First-principles data

Q: What does DD-r²SCANH give for rhombohedral KGdS₂ (R3̄m, #166)?
A: The theoretical largest gap near E_F is 3.456 eV, the theoretical HOMO-LUMO energy gap ΔE_HL is 3.456 eV and the highest spin moment of any atom is 7.029 μB.
In the lab, KGdS2 (R-3m) shows a band gap of 3.76 eV (doped, band edge in photoluminescence excitation).

Q: What does HSE06 give for a neutral S vacancy in BaFeS2O8 (P-3) (36-atom cell) (remark: doubtful)?
A: The theoretical largest gap near E_F is 1.483 eV, the theoretical HOMO-LUMO energy gap ΔE_HL is 0.749 eV, the cell spin magnetic moment is 12 μB and the highest spin moment of any atom is 3.492 μB.

Q: What does r²SCAN+D3(BJ) give for a neutral Sr vacancy (V_Sr) in monoclinic SrZrGeO₅ (C2/c, #15) (supercell of 32 atoms)?
A: The theoretical largest gap near E_F is 3.635 eV and the theoretical HOMO-LUMO energy gap ΔE_HL is 1.006 eV.

Task: estimate the N12-SX result for monoclinic BaGa₄O₇ (C2/c, #15).
Answer: theoretical largest gap near E_F 4.499 eV and theoretical HOMO-LUMO energy gap ΔE_HL 4.499 eV